DFT results

Zr₄Ti₄Ag₃Au in I4mm, tetragonal was studied in SOGGA, where its mean atomic volume equals 18 Å^3/atom.
Cu2CdGeS4 in Pmn21 (at 12 GPa) was studied in PBEsol, where its mean atomic volume equals 17 Å^3/atom. In experiments on Cu2CdGeS4 (Pmn21) at ambient pressure, the volume is 19.85 Å³/atom (diffraction).
AuCu2GaS4 in I-42m was studied in optB88-vdW (remark: doubtful: it includes the strain energy of another functional's geometry), where its formation energy equals -0.4 eV/atom.
ordered In₀.₅Al₀.₅P in P4̄m2, tetragonal (+3% strain along the [001] axis, no transverse cell relaxation) was studied in GFN1-xTB (tight binding), where its E_strain equals 5.896 meV per atom and its stress along the uniaxial loading direction (positive for tension) equals 2.624 GPa.
Within AM05, Sc6HfZrO2 in Cm is found to have a DOS within ~0.2 eV of EF of 1.152 states/eV per atom.
Ti7Pb in I4/mmm was studied in PBEsol, where its DOS within ~0.2 eV of EF equals 1.360 states/eV per atom.
Ti₆CoAu in I4/mmm, tetragonal was studied in SevenNet-l3i5 (machine-learned potential) (remark: doubtful: it relaxed to a cell whose proportions differ from the given one's by over 8%), where its wavenumber of the lowest-lying optical phonon at the Brillouin zone centre (negative if imaginary) equals 47.31 1/cm.
Within r2SCAN, MoIr₂Co in Ama2, orthorhombic (under uniaxial strain of +1% in the [100] direction) is found to have a magnetization M of 0.3 μ_B/atom.
Cr₄AgHgSe₈ in F4̄3m, cubic was studied in HSE06, where its formation energy equals -0.7 eV/atom.
Within PBEsol, Y₃Ta₂N₅O₂ in I4/mmm, tetragonal (lattice fixed to that of La₃Ta₂N₅O₂) is found to have a me* of 0.14 m0.
Within r2SCAN, Y5Se4S in I4/mmm (on the lattice of La5Se4S) is found to have an average distance from each atom to its closest neighbor of 2.912 angstrom and an average Y-site bond length (6 nearest neighbors) of 3.044 angstrom.
Within MACE-MPA-0 (machine-learned potential), Hf₃Mo₄N₇ in C2/m, monoclinic (remark: without LO-TO splitting) is found to have an ω_max(Γ) of 601 1/cm.
PtAuO₂ in P2/m, monoclinic (under uniaxial strain of -3% in the [001] direction) was studied in r2SCAN, where its longest Au–neighbour distance in the first coordination sphere equals 3.306 angstrom and its avg. transverse strain εT equals 1.495 %.
Within r2SCAN, Ga₂Al₄P₃Sb₃ in P4̄m2, tetragonal is found to have a cell length a of 4.106 angstrom, a c-axis length of 17.48 angstrom, a crystallographic density Dx of 3.974 g cm⁻³ and an average distance from each atom to its closest neighbor of 2.472 angstrom.
Within PBEsol, YFeB in P4/nmm is found to have a DOS within ~0.2 eV of EF of 1.024 states/eV per atom, a spin polarization P close to the Fermi level of -18.33 %, an isotropic shear modulus μ (Hill approximation) of 45.98 GPa, a Young's modulus E in the Hill approximation of 113.3 GPa, a second-order elastic constant C11 of 139.5 GPa and a second-order elastic constant C12 of 30.14 GPa.
Within mTASK, Sr₂GaNbO₆ in I4/m, tetragonal (remark: doubtful) is found to have a hole effective mass (harmonic mean over directions) of 1.423 m0.
Within PET-OMat-S (machine-learned potential), Fe₂Co₂Al in R3̄m, rhombohedral is found to have an isotropic shear modulus μ (Hill approximation) of 85.54 GPa, a Young's modulus E in the Hill approximation of 219.0 GPa, a second-order elastic constant C11 of 321.7 GPa, a second-order elastic constant C12 of 104.8 GPa, a second-order elastic constant C13 of 77.76 GPa and a second-order elastic constant C33 of 329.7 GPa.
YLuP in P4/nmm, tetragonal was studied in PET-OMAD-S (machine-learned potential), where its wavenumber of the lowest-lying optical phonon at the Brillouin zone centre (negative if imaginary) equals 84.37 1/cm.
Mn₅Co in Amm2, orthorhombic was studied in v2-sregTM, where its DOS within ~0.2 eV of EF equals 1.260 states/eV per atom.
K₂TaBr₆ in Fm3̄m, cubic was studied in r2SCAN, where its DOS within ~0.2 eV of EF equals 0.965 states/eV per atom.
Within r²SCAN+D3(BJ), HfSnSe₂Te₂ in P3m1, trigonal (pressurized to 3 GPa) is found to have a DOS within ~0.4 eV of EF of 0.221 states/eV per atom.
Within N12, Sc₂CuGa₃ in P3m1, trigonal is found to have a formation energy of -0.6 eV/atom.
CrNb₂CN₂ in P3̄m1, trigonal was studied in PBEsol, where its DOS within ~0.2 eV of EF equals 0.344 states/eV per atom, its spin polarization P close to the Fermi level equals -15.84 % and its maximum local spin moment equals 2.050 μ_B.
InPtAu₆ in I4/mmm, tetragonal was studied in AM05, where its DOS within ~0.2 eV of EF equals 0.305 states/eV per atom.